DFT results

MgZnO2 (space group P-6m2), +1.6% uniaxial strain along [0001], other dimensions held
functional: HSE06@PBE
computed lowest direct bandgap: 3.764 eV
expt.: MgZnO2 (alloy, P63mc): band gap 4.5 eV (film)

ordered Ba0.25Sr0.75SiN2 (space group Cm, No. 8), -1.5% biaxial strain in the (001) plane
functional: revPBE+D3(BJ)
computed lowest direct bandgap: 2.930 eV

CaCdF4 (space group Cmmm, No. 65), on the lattice of CaZnF4
functional: DFT (PBE)
computed lowest direct bandgap: 4.862 eV

AlN (space group F-43m, No. 216), +2.25% biaxial strain in the (111) plane, other dimensions held
functional: GW (G₀W₀@PBEsol)
computed lowest direct bandgap: 5.182 eV
expt.: AlN (F-43m): smallest direct gap 5.93 eV (film, spectroscopic ellipsometry)

AlBN2 (space group P3m1, No. 156), -3.6% biaxial strain in the (0001) plane, other dimensions held
functional: HSE06@PBE
computed lowest direct bandgap: 6.648 eV

ZnO, on the lattice of MgO
functional: HSE06+D3(BJ)-ATM
computed lowest direct bandgap: 2.580 eV
expt.: unstrained ZnO (P63mc): band gap 3.2 eV (bulk)

HgZnTe2 (space group P3m1), -1.5% biaxial strain in the (0001) plane
functional: DFT-LDA
remark: doubtful: the gap is so narrow that the bands may be crossed or inverted
computed lowest direct bandgap: 0.115 eV

MgGeO3 (space group R32, No. 155), +1.6% biaxial strain in the (11-20) plane
functional: HSE06@PBE
computed lowest direct bandgap: 4.643 eV
expt.: unstrained MgGeO3 (Pbca): optical gap 5.68 eV (polycrystal, 295 K, diffuse reflectance)